{"formula": "IrSn₂", "sg": "No. 225", "case": "at a pressure of 2 GPa", "xc": "PW91", "volume [Å³/atom]": 22.1, "observed": "IrSn2 (Fm-3m) at ambient pressure: volume = 21.22 Å³/atom (diffraction)"}
{"formula": "MgCu3S4", "sg": "P4mm", "case": "at 16 GPa", "xc": "PBE", "volume [Å³/atom]": 14.7}
{"formula": "TaPt₃S₆Se₂", "sg": "No. 10", "case": "under biaxial strain of +2% in the (100) plane, other dimensions fixed", "xc": "GFN1-xTB (tight binding)", "remark": "doubtful: the average over energy may be far from the value at the Fermi level itself, and can even change the other way", "density of states within about 0.4 eV of the Fermi level [states/eV per atom]": 0.345}
{"formula": "In₂GaPAs₂", "sg": "No. 156", "xc": "PET-OMat-S (machine-learned potential)", "elastic constant C44 [GPa]": 26.45}
{"formula": "MnCoAl2", "sg": "P4/mmm", "xc": "LDA", "density of states within about 0.2 eV of the Fermi level [states/eV per atom]": 0.431, "mean Fermi velocity [10⁵ m/s]": 3.930, "spin polarisation near the Fermi level [%]": -3.32, "largest spin moment on one atom [μB]": 2.267}
{"formula": "HgCd3S2Se2", "sg": "P3m1", "case": "-1% biaxial strain in the (0001) plane", "xc": "r²SCAN", "lattice constant a [Å]": 4.220, "lattice constant c [Å]": 14.03, "density [g/cm³]": 5.834, "mean distance to the nearest neighbour [Å]": 2.583, "shortest distance from Se to its first shell of neighbours [Å]": 2.626, "longest distance from Se to its first shell of neighbours [Å]": 2.658}
{"formula": "PbO (lead(II) oxide)", "case": "2D sheet", "xc": "LDA (VWN)", "calculated band gap [eV]": 2.61}
{"formula": "La₃MnBr₃", "sg": "No. 221", "case": "collinear AFM, moments changing sign from one (110) plane to the next", "xc": "PBE", "volume [Å³/atom]": 32.5}
{"formula": "löllingite-type ruthenium diarsenide", "case": "uniaxial strain ε = +1.5% along [010]", "xc": "GW (G₀W₀@PBE)", "calculated band gap [eV]": 0.77, "observed": "unstrained RuAs2 (Pnnm): band gap = 0.8 eV"}
{"formula": "In₃GaTe₂S₂", "sg": "No. 156", "case": "(0001) plane strained biaxially by +0.75%", "xc": "optB88-vdW", "volume [Å³/atom]": 31.1}
{"formula": "AgAl₄", "sg": "No. 187", "case": "(11-20) plane strained biaxially by +2%", "xc": "PBE", "density of states within about 0.2 eV of the Fermi level [states/eV per atom]": 0.362}
{"formula": "Au₃Ag₂In₂Bi₃", "sg": "No. 12", "case": "shear strain of +1.5% between the [100] and [010] directions", "xc": "PBEsol", "energy relative to the unstrained cell [meV/atom]": 0.379, "shear stress [GPa]": 0.308}
{"formula": "fluorite-type cobalt disilicide", "case": "under biaxial strain of -3% in the (001) plane, other dimensions fixed", "xc": "r²SCAN", "remark": "without LO-TO splitting", "highest zone-center phonon [cm-1]": 395}
{"formula": "YSc2InN4", "sg": "R3m", "case": "+0.75% biaxial strain in the (0001) plane", "xc": "PBE", "lattice constant a [Å]": 3.341, "lattice constant c [Å]": 31.88, "density [g/cm³]": 5.652, "mean distance to the nearest neighbour [Å]": 2.320, "shortest distance from N to its first shell of neighbours [Å]": 2.274, "longest distance from N to its first shell of neighbours [Å]": 2.394}
{"formula": "BiSbI₆", "case": "2D sheet, uniaxial strain of +2% parallel to the shortest primitive vector, no Poisson relaxation", "xc": "r²SCAN", "electron affinity [eV]": 4.05}
{"formula": "B2 ZrRu", "case": "at a pressure of 20 GPa", "xc": "revPBE", "volume [Å³/atom]": 16.2, "observed": "ZrRu (Pm-3m) at ambient pressure: volume = 17.21 Å³/atom (diffraction)"}
{"formula": "GaAl₂Sb₃", "sg": "No. 156", "case": "(10-10) plane strained biaxially by +0.8%", "xc": "PBEsol", "volume [Å³/atom]": 29.4}
{"formula": "hcp silver", "sg": "No. 194", "case": "(0001) plane strained biaxially by -1.5%", "xc": "PBE", "density of states within about 0.2 eV of the Fermi level [states/eV per atom]": 0.287, "mean Fermi velocity [10⁵ m/s]": 13.43, "mean in-plane stress, positive in tension [GPa]": -2.671}
{"formula": "Sn2Si6C7Ge", "sg": "P3m1", "case": "+2.4% biaxial strain in the (0001) plane", "xc": "LDA", "remark": "doubtful", "energy relative to the unstrained cell [meV/atom]": 15.88}
{"formula": "Al6N5Sb", "sg": "Cm", "xc": "MACE-MPA-0 (machine-learned potential)", "remark": "without LO-TO splitting", "highest zone-center phonon [cm-1]": 740}
{"formula": "HfMoSe₅", "sg": "No. 107", "xc": "PBE", "remark": "without LO-TO splitting", "highest zone-center phonon [cm-1]": 301}
{"formula": "In₂GaAs₃", "sg": "No. 156", "xc": "revTPSS", "volume [Å³/atom]": 26.7}
{"formula": "Sn₃CuO₄", "sg": "No. 99", "xc": "rVV10", "density [g/cm³]": 5.796, "mean distance to the nearest neighbour [Å]": 2.156, "lattice constant a [Å]": 3.884, "lattice constant c [Å]": 9.185, "mean distance from the Cu site to its 4 nearest neighbours [Å]": 1.975}
{"formula": "Ba₂ZrNbO₆", "sg": "No. 123", "xc": "PBE", "volume [Å³/atom]": 14.6}